formula, space group, case, lab value, method, remark, volume [Å³/atom]
V3Fe, Pm-3n, -, -, PBEsol, -, 12
Ba2InBi5, I4mm, -3.6% uniaxial strain along [110], -, PBEsol, -, 32
In3Pt4Y2, P-3m1, -, -, PBEsol, doubtful: it relaxed to a cell whose proportions differ from the given one's by over 8%, 19
Zn4SrSb4, I4/m, -, -, PET-OMAD-S (machine-learned potential), -, 23
Ru8Si, I4/mmm, +2.4% uniaxial strain along [110], -, PBEsol, -, 13
Pt2RhMo3, P3m1, -, -, HSE06, -, 15
beta′-MoO3, -, at 4.5 GPa, MoO3 (P21/c) at ambient pressure: volume 13.34 Å³/atom (diffraction), r²SCAN, -, 12
defect chalcopyrite CdAl2Se4, I-4, -, volume 25.20 Å³/atom (diffraction), r²SCAN, -, 26
BaMgZn2, R3m, +1% uniaxial strain along [0001], -, PET-OMat-S (machine-learned potential), -, 28
ZnRhMg5, P4/mmm, -, -, PBEsol, -, 19
AgY4Mg3, P4/mmm, -, -, PET-MAD-S 1.6 (machine-learned potential), -, 27
Ga4Cu4La3, I-43m, -, -, r²SCAN, -, 20